Simulation summary

compound & symmetry & system & functional & remark & result & measured \\
\hline
Y$_{3}$RhGa$_{3}$Si$_{2}$ & P$\bar{6}$2m & - & HSEsol & - & cell volume per atom 18.5 Å³ per atom & - \\
Si$_{3}$C & P$\bar{3}$m1 & +1% uniaxial strain along [11-20] & CHGNet 0.3.0 (machine-learned potential) & doubtful: it relaxed to a cell whose proportions differ from the given one's by over 8% & cell volume per atom 14.0 Å³ per atom & - \\
Ca$_{3}$Ta$_{2}$O$_{8}$ & R$\bar{3}$m & - & DFT (LDA) & - & computed energy band gap 3.97 eV & - \\
SrMoF6 & P312 & -0.8% biaxial strain in the (11-20) plane & DFT (PBEsol) & - & largest single-site spin moment (m$_{max}$) 1.233 Bohr magnetons; ΔE vs. the undeformed cell 0.209 meV/atom; mean in-plane stress σ$_{∥}$ (positive = tensile) -0.238 GPa & - \\
Sn$_{2}$Si$_{2}$CGe$_{3}$ & Amm2 & at 2 GPa & HSE12 & - & density of states N(E) averaged over approximately E$_{F}$ ± 0.2 eV 0.057 states/eV per atom & - \\
Al$_{2}$Ga$_{2}$TiO$_{8}$ & C2/m & - & HSEsol & - & speed of sound (shear waves, polycrystal) 4.528 km/s; Debye temperature (elastic) 686.6 K & - \\
CaPdAlSi$_{2}$ & I$\bar{4}$m2 & +3.6% biaxial strain in the (100) plane & SevenNet-l3i5 (machine-learned potential) & without LO-TO splitting & highest optical phonon frequency at Γ 369 cm⁻¹ & - \\
Na2MgCl4 & Cmmm & - & hybrid DFT (HSE06) & - & computed min. direct gap 6.673 eV & - \\
AtCl$_{3}$ & Cmc2$_{1}$ & +1.8% shear strain between [100] and [001] & PET-MAD-S 1.6+D3(BJ) (machine-learned potential) & doubtful: it relaxed to a cell whose proportions differ from the given one's by over 8% & ΔE vs. the undeformed cell 0.130 meV/atom; shear stress 0.063 GPa & - \\
Cd$_{2}$Pb$_{2}$ZnSe$_{5}$ & R3m & - & optB86b-vdW & - & electron band mass 0.56 m0 & - \\
TiIrPtCo & Pmmm & - & hybrid DFT (HSE06) & without LO-TO splitting & highest optical phonon frequency at Γ 262 cm⁻¹ & - \\
Al$_{5}$N$_{4}$As & Imm2 & - & DFT (r2SCAN) & - & E$_{form}$ -1.19 eV/atom & - \\
ZrHgSe$_{2}$ & R$\bar{3}$m & - & hybrid DFT (HSE06) & - & computed energy band gap 0.84 eV & - \\
ordered HgGeSb$_{1.5}$As$_{0.5}$ & C2 & - & DFT (PBEsol) & - & lowest ω$_{opt}$(Γ) (< 0 if imaginary) 18.28 cm⁻¹ & - \\
SrAg$_{2}$GaGe & I4mm & - & SevenNet-0 (machine-learned potential) & - & incompressibility 54 GPa & - \\
TaVSn$_{2}$ & I4mm & - & DFT (PBEsol) & - & incompressibility 112 GPa & - \\
VAg$_{4}$ & Fmmm & - & BEEF-vdW & doubtful: a missing or small moment may come from starting with too little spin, or none & density of states N(E) averaged over approximately E$_{F}$ ± 0.4 eV 0.812 states/eV per atom & - \\
Mg6Ag2Pd & P-3m1 & - & MACE-MPA-0 (machine-learned potential) & - & E$_{form}$ -0.27 eV/atom & - \\
ordered Cd$_{0.5}$Hg$_{0.5}$Se$_{0.5}$Te$_{0.5}$ & Pm & +1.6% uniaxial strain along [001], other dimensions held & DFT (PBEsol) & - & lowest ω$_{opt}$(Γ) (< 0 if imaginary) 22.81 cm⁻¹ & - \\
Sc$_{2}$BaSnO$_{6}$ & R3 & on the lattice of Sc2PbSnO6 & DFT (PBEsol) & without LO-TO splitting & highest optical phonon frequency at Γ 691 cm⁻¹ & - \\
ordered Cd$_{0.8}$Zn$_{0.2}$S$_{0.2}$Te$_{0.8}$ & R3m & - & AM05+U & - & computed energy band gap 0.34 eV & - \\
ordered Cs$_{0.4}$Li$_{0.6}$H & C2/m & - & optB88-vdW & doubtful: it includes the strain energy of another functional's geometry & E$_{form}$ -0.38 eV/atom & - \\
Sb$_{2}$S$_{5}$ & C2/c & - & MACE-MPA-0 (machine-learned potential) & - & lowest ω$_{opt}$(Γ) (< 0 if imaginary) 20.05 cm⁻¹ & - \\
Zn$_{3}$MoN$_{4}$ & I$\bar{4}$2m & - & hybrid DFT (HSE06) & - & cell volume per atom 12.1 Å³ per atom & Zn3MoN4 (Pmn21): volume 12.33 Å³/atom (295 K, diffraction) \\